Formula & Symmetry & Case & Functional & Remark & Calculated lowest direct bandgap [eV] & experiment \\
\hline
trigonal Hf₂S₃Se & P3m1 & - & vdW-DF-cx & - & 1.357 & - \\
ZrNF & F-43m & +1% uniaxial strain along [001], other dimensions held & GW (G0W0@PBE) & - & 4.896 & - \\
cubic WO₃ & - & - & GW (G0W0@PBE) & - & 2.000 & WO3 (P21/c): smallest direct gap = 3.5 eV (direct optical gap, photoelectrochemical) \\
tetragonal PbSnO₂ & P4mm & - & r2SCAN+rVV10 & - & 2.013 & - \\
rhombohedral Al₃GaO₆ & R3 & - & HSE06@PBE & - & 6.707 & Al3GaO6 (alloy, R-3c): band gap = 7.88 eV (film, XPS energy-loss onset) \\
rhombohedral Os₄GeSi₃ & R3 & under biaxial strain of +3% in the (112̄0) plane, other dimensions fixed & HSE06@PBE & - & 0.890 & - \\
trigonal Li₂SrSiO₄ & P3₁21 & - & mBJ & - & 7.385 & - \\
bulk Janus 3R-MoSSe & - & ε = +2% along [112̄0], all other strain components zero & HSE06@PBE & - & 2.030 & - \\
monoclinic Ag₂H₂OSe & Pm & +4.5% [010]/[100] shear strain & HSE06+D3(BJ) & doubtful: the step to a band edge, which was taken from another method's bands, may not hold here & 0.716 & - \\
Al2AsSb & P-4m2 & +1% biaxial strain in the (001) plane & LDA & - & 0.621 & - \\
hexagonal In₂GaAlS₆ & P6̄m2 & pressurized to 0.5 GPa & GGA-PBEsol & - & 0.418 & - \\
wurtzite AlAs & - & using the GaAs cell parameters & GGA-PBEsol & - & 1.762 & unstrained AlAs (cubic, F-43m): smallest direct gap = 2.95 eV \\
monoclinic CrPb₂O₅ & C2/m & [100] axis strained uniaxially by +0.8% & r²SCAN & - & 2.181 & - \\
trigonal Ga₂PAs & P3m1 & - & PBE0@PBE & - & 2.291 & GaP0.5As0.5 (alloy, F-43m): smallest direct gap = 2.04 eV (polycrystal, 1e+17 carriers per cm³, 300 K, electroreflectance) \\
monoclinic SiGe₅N₈ & Pm & (001) biaxial strain, ε = +1.5% & LDA & - & 2.484 & - \\
AsSbSeTe₂ & - & free-standing 2D crystal & HSEsol & - & 0.920 & - \\
rhombohedral Al₂PSb & R3m & (0001) biaxial strain, ε = +1% & HSE & - & 1.026 & - \\
orthorhombic YPb₂TaO₆ & Amm2 & - & r2SCAN+rVV10 & - & 3.495 & - \\
tetragonal SnO₂ & P4₂/nmc & - & GW (G0W0@LDA) & - & 1.667 & SnO2 (P42/mnm): band gap = 3.5 eV (n-type electrode) \\
SnO & - & sheet, +0.8% biaxial strain in its plane & HSE06@PBE & - & 3.735 & - \\
Sn3S5Se & P3m1 & -1.5% biaxial strain in the (0001) plane & PBE0@PBE & - & 2.659 & - \\
orthorhombic Ge & Cmcm & - & GGA-PBE & doubtful: the gap is so narrow that the bands may be crossed or inverted & 0.222 & - \\
tetragonal Hf₃ZrO₈ & I4̄2m & [001] axis strained uniaxially by +2% & GGA-PBEsol & - & 4.501 & - \\
HfZr3O8 & Amm2 & +3% biaxial strain in the (010) plane & GGA-PBEsol & - & 4.100 & - \\
GeSiN2O & Cm & - & GW (G0W0@PBE) & - & 5.339 & - \\
orthorhombic Sc₂PbZrO₆ & Pmn2₁ & - & GGA-PBE & - & 3.058 & - \\
rhombohedral Cd₅SeTe₄ & R3m & - & GGA-PBE & - & 0.316 & Cd5SeTe4 (alloy, F-43m): band gap = 1.43 eV (photoluminescence) \\
wurtzite GaN & P63mc & +2% biaxial strain in the (0001) plane & GW (G0W0@PBEsol) & - & 2.826 & unstrained GaN (2H, P63mc): band gap = 3.4 eV \\
tetragonal Sr₂HfSnO₆ & P4/mmm & pressurized to 16 GPa & HSE06@PBE & - & 5.520 & - \\
Ga3AlP4 & Amm2 & -1.5% biaxial strain in the (001) plane & PBE0@PBE & - & 2.964 & - \\
cubic Li₂WO₄ & Fd3̄m & - & HSE06@PBE & - & 6.544 & - \\
trigonal WMoS₄ & P3̄m1 & (0001) biaxial strain, ε = +1% & revPBE & - & 1.416 & unstrained WMoS4 (alloy, P63/mmc): smallest direct gap = 1.85 eV (photoluminescence) \\